Simulation summary

| compound | space group | case | method | remark | calculated minimum direct energy gap [eV] | measured |
|---|---|---|---|---|---|---|
| ordered Ge0.25Si0.75 | No. 115 | (001) biaxial strain, ε = +1.5% | DFT (PBEsol) | - | 0.358 | - |
| SrSc2O4 | P21/m | - | r2SCAN0 | - | 6.942 | - |
| AlAg2BS4 | No. 82 | under biaxial strain of +1.5% in the (001) plane, other dimensions fixed | HSE06 hybrid DFT | - | 3.299 | - |
| hexagonal MoTe2 | - | ε = -1.5% along [1-100], all other strain components zero | r2SCAN0 | - | 2.253 | unstrained MoTe2 (P63/mmc): smallest direct gap 1.03 eV (room-temperature photoluminescence) |
| TeS | No. 1 | (001) biaxial strain, ε = -3% | DFT-LDA | - | 0.400 | - |
| HgCN2 | No. 14 | - | DFT-LDA | - | 2.137 | - |
| tetragonal zircon VBiO4 | No. 141 | ε = +1.6% along [100], all other strain components zero | GLLB-SC | - | 4.080 | - |
| HgTi2Cl4 | No. 12 | at 1.5 gigapascals | HSE06+D3(BJ) | - | 0.889 | - |
| Al5N2P3 | R3m | on the lattice of Ga5N2P3 | N12-SX | - | 0.993 | - |
| CuCsC2 | No. 131 | - | HSE06 hybrid DFT | - | 2.818 | - |
| Rb4I3BrF4 | No. 38 | - | CAM-B3LYP | - | 5.807 | - |
| CuAuRb2Se2 | No. 12 | lattice fixed to that of Rb2AuCuTe2 | B1WC | - | 2.417 | - |
| Sb2S3 | No. 11 | lattice fixed to that of Sb2Se3 | HISS | - | 1.605 | unstrained Sb2S3 (Pnma): smallest direct gap 1.72 eV (single crystal, direct, optical absorption) |
| SnK2F6 | No. 162 | - | r2SCAN+D3(BJ)-ATM | - | 6.532 | - |
| SnPbSi2O8 | P2/m | - | RS-DDH | - | 2.852 | - |
| Zr2HfS2Se4 | No. 156 | (0001) biaxial strain, ε = -1.5% | DFT-LDA | doubtful: the gap is so narrow that the bands may be crossed or inverted | 0.820 | - |
| ordered Hf0.5Zr0.5S2 | No. 10 | uniaxial [010] strain of -2% | r2SCAN+rVV10 | - | 1.148 | - |
| GaKO2 | No. 33 | lattice fixed to that of KAlO2 | r2SCAN+rVV10 | - | 4.066 | - |
| Bi2MgSrCs2 | No. 115 | - | HSE06 hybrid DFT | - | 1.150 | - |
| ZrSrSO6 | No. 149 | [11-20]–[0001] shear strain: +1.2% | HSE06 hybrid DFT | - | 3.998 | - |
| LiO2Cl | No. 63 | at 3 gigapascals | DD-r2SCANH | - | 7.406 | - |
| ordered Mg0.75Zn0.25O | No. 166 | uniaxial [1-100] strain of -1.6% | HSE06 hybrid DFT | - | 5.228 | - |
| SbSeCl | No. 12 | (100) biaxial strain, ε = +3% | HSE06+D3 | - | 1.925 | - |
| skippenite (Bi2Se2Te) | No. 166 | [1-100]–[11-20] shear strain: +2.4% | r2SCAN+D3(BJ) | - | 0.969 | unstrained Bi2Se2Te (alloy, R-3m): band gap 0.25 eV (ARPES at 10-80 K) |